First-principles data

We ran GFN1-xTB (tight binding) on a neutral vacancy on the Se sublattice (site 1 of 3) in trigonal ordered NbWS$_{2.5}$Se$_{1.5}$ (P3m1, No. 156) (calculated in a cell of 36 atoms) and found that its density of electronic states g(E) within roughly 0.4 eV on either side of the Fermi level is 0.562 states/eV per atom.
When RhF3 (R-3c) is calculated with BLYP, the calculated bandgap is 0.95 eV.
We ran r2SCAN meta-GGA on a neutral vacancy on the Li sublattice (next to 4 In and 4 Li) in cubic Ag1 In1 Li2 (F$\bar{4}$3m, No. 216) (calculated in a cell of 32 atoms) and found that its density of electronic states g(E) within roughly 0.4 eV on either side of the Fermi level is 0.328 states/eV per atom.
When tetragonal As2 Eu1 Rh2 (I4/mmm, No. 139) is calculated with DFT-LDA, the total magnetic moment per atom is 1.39 μB per atom.
We ran r2SCAN meta-GGA on a neutral vacancy on the In sublattice in trigonal Cu2 In1 O4 Sc1 (P$\bar{3}$m1, No. 164) (32-atom supercell at -1% (0001) epitaxial strain) and found that its total magnetic moment per cell is 3 μB and its largest on-site spin moment is 0.252 μB.
When orthorhombic Cd3 S1 Se2 (Cmc2$_1$, No. 36) is calculated with PBEsol+D3, the hole effective mass (harmonic mean over directions) is 0.204 m_0.
When a (101) film of BaFe$_2$As$_2$ (Ba122) (~8 Å thick) is calculated with DFT (PBE) (remark: doubtful: the cells may be in different spin or electronic states, so their differences needn't come from the stated change), the E$_{vac}$ − E$_F$ is 3.16 eV.
We ran HSE06@PBE on orthorhombic Hg1 Se3 Zn2 (Imm2, No. 44) and found that its calculated bandgap is 1.29 eV.
When a (11$\bar{2}$0)-oriented rhombohedral ordered In$_{0.2}$Al$_{0.8}$P$_{0.6}$As$_{0.4}$ surface (R3m, No. 160) (t$_{film}$ = 6.0 Å) is calculated with DFT (PBE), the electron affinity χ is 4.94 eV.
When F replacing O (site 1 of 3) in a sheet of As1 O4 P1 (1 in every 16 substituted) is calculated with revPBE+D3(BJ), the total magnetic moment per cell is 1 μB and the largest on-site spin moment is 0.167 μB.
When a (11$\bar{2}$0)-oriented rhombohedral ordered Hf$_{0.5}$Zr$_{0.5}$Se$_2$ surface (R$\bar{3}$m, No. 166) (t$_{film}$ = 10.0 Å) is calculated with DFT (PBE), the surface energy per unit area is -0.31 J/m².
When a (1 0 0)-oriented orthorhombic ordered W$_{0.5}$Mo$_{0.5}$ surface (Cmmm, No. 65) (t$_{film}$ = 9.4 Å) is calculated with PW91 (remark: doubtful: it includes the strain energy of another functional's geometry), the surface energy per unit area is 3.68 J/m².
When a sheet of monoclinic Bi3 S2 Sb1 Se3 Te1 (Cm, No. 8) (1L) is calculated with r2SCAN+D3(BJ) (remark: doubtful), the electron affinity χ is 5.05 eV.
We ran PET-OMat-S (machine-learned potential) on rhombohedral C2 Ge7 Mg7 N12 (R$\bar{3}$, No. 148) (distant dopant pair) and found that its E(pair) − E(isolated defects) is 0.307 eV.
We ran HSE06 hybrid DFT on a (11$\bar{2}$0)-oriented trigonal Cd2 Hg1 S2 Se1 surface (P3m1, No. 156) (t$_{film}$ = 4.3 Å) and found that its calculated bandgap is 2.61 eV.
When Na2Li2Ta3NbO12 (R3) is calculated with MACE-MPA-0 (machine-learned potential), the C44 is 55.93 GPa, the maximum zone-centre vibrational frequency of the computational cell is 910.3 cm^-1, the Poisson's ratio (Hill) is 0.233, the aggregate compressional wave velocity V$_P$ is 5.382 km s⁻¹, the polycrystalline transverse sound velocity is 3.175 km s⁻¹ and the Debye temperature from elastic wave velocities is 460.4 K.
We ran r2SCAN meta-GGA on HfTiSn2O8 (Imm2) and found that its ρ is 6.933 g/cc, its average nearest-neighbor distance ⟨d$_{NN}$⟩ is 2.007 Å, its lattice parameter along the a axis is 6.685 Å, its lattice parameter b is 6.711 Å, its length of lattice vector c is 6.318 Å and its avg. distance from Ti to its 6 NNs is 1.987 Å.
We ran DFT (PBEsol) on a (11$\bar{2}$0)-oriented trigonal ordered In$_{0.5}$Ga$_{0.5}$As$_{0.5}$Sb$_{0.5}$ surface (P3m1, No. 156) (t$_{film}$ = 6.4 Å) and found that its ionization energy is 4.95 eV.
We ran DFT (PBEsol) on the (0 1 0) facet of demicheleite-(I) (bismuth sulfoiodide) (t$_{film}$ = 8.3 Å) and found that its electron affinity χ is 4.12 eV. In the lab, BiSI (Pnma) shows an electron affinity of 4.3 eV (film, nanostructure, UPS ionisation energy minus optical gap).
We ran r2SCAN+rVV10 on a sheet of ordered Sn$_{0.5}$Ge$_{0.5}$Te (remark: doubtful) and found that its ionization energy is 4.49 eV.
When a (11$\bar{2}$0)-oriented rhombohedral Cd4 Cs1 P3 surface (R$\bar{3}$m, No. 166) (t$_{film}$ = 10.9 Å) is calculated with r2SCAN+D3(BJ)-ATM, the electron affinity χ is 3.65 eV.
We ran HSE03 on neutral interstitial O in tetragonal ordered KTa$_{0.5}$Nb$_{0.5}$O$_3$ (P4/mmm, No. 123) (calculated in a cell of 30 atoms) and found that its calculated largest energy gap near the Fermi level is 1.843 eV, its calculated ε(lowest unoccupied) − ε(highest occupied) is 1.843 eV, its total magnetic moment per cell is 2 μB and its largest on-site spin moment is 1.371 μB. When undoped KTa0.5Nb0.5O3 (alloy) is measured, the band gap is 3.6 eV.
When a (11$\bar{2}$0)-oriented rhombohedral Al1 Fe1 La2 O6 surface (R$\bar{3}$, No. 148) (t$_{film}$ = 11.1 Å) is calculated with r2SCAN meta-GGA (remark: not the ground state), the total magnetic moment per atom is 0.50 μB per atom.
We ran r2SCAN+rVV10 on Au at a substitutional site in fcc silver (1 in every 27 substituted) and found that its energy of substitution is -0.24 eV.